cubic CaLi₂Si in Pm3̄m, #221 | PBEsol (remark: doubtful: it includes the strain energy of another functional's geometry) | formation enthalpy: -0.09 eV per atom
AuCuSb in Pmm2 | PBEsol+D3(BJ) | electronic density of states near the Fermi level (within about 0.2 eV): 0.361 states/eV per atom
GaAlO3 in R3c | PBE | volume per atom: 9.4 Å3/atom
tetragonal lead disulfide in I4/mcm, #140, -1% biaxial strain in the (100) plane | PBE | volume per atom: 24.4 Å3/atom
rhombohedral Al₂GaIn₂N₅ in R3m, #160, -2.4% biaxial strain in the (0001) plane | PBEsol | volume per atom: 12.1 Å3/atom
GaAl2N3 in P3m1, on the lattice of InAl2N3 | r²SCANh | calculated bandgap: 3.36 eV [lab value: GaAl2N3 (alloy, P63mc): band gap 4.87 eV (film, optical transmittance and reflectance)]
trigonal Al₂InSb₃ in P3m1, #156, +0.5% uniaxial strain along [0001] | GW (G0W0 from PBE) (remark: doubtful: the step to a band edge, which was taken from another method's bands, may not hold here) | calculated bandgap: 1.15 eV
S₃Sb₂Sc₂SeTe₂, two-dimensional (2D) nanosheet | RPBE | calculated bandgap: 1.51 eV
α-beryllium dibromide, -3.6% uniaxial strain along [001] | HSE06@PBE | calculated minimum direct band gap: 6.662 eV
trigonal ordered HgS₀.₂₅Se₀.₇₅ in P3m1, #156, -1.2% biaxial strain in the (0001) plane | PET-OMAD-S (machine-learned potential) | volume per atom: 27.5 Å3/atom
beta-trisilicon tetranitride in P6₃/m, #176, +3.6% biaxial strain in the (0001) plane | SevenNet-l3i5 (machine-learned potential) | E(ε) − E(0): 42.99 meV/atom | direction-averaged in-plane stress σip (positive for tension): 17.23 GPa
fcc wolfram | rev-vdW-DF2 (remark: doubtful: the cell is unstable against strain in DFT) | elastic constant C11: 72.96 GPa | elastic constant C12: 416.3 GPa | elastic constant C44: -140.7 GPa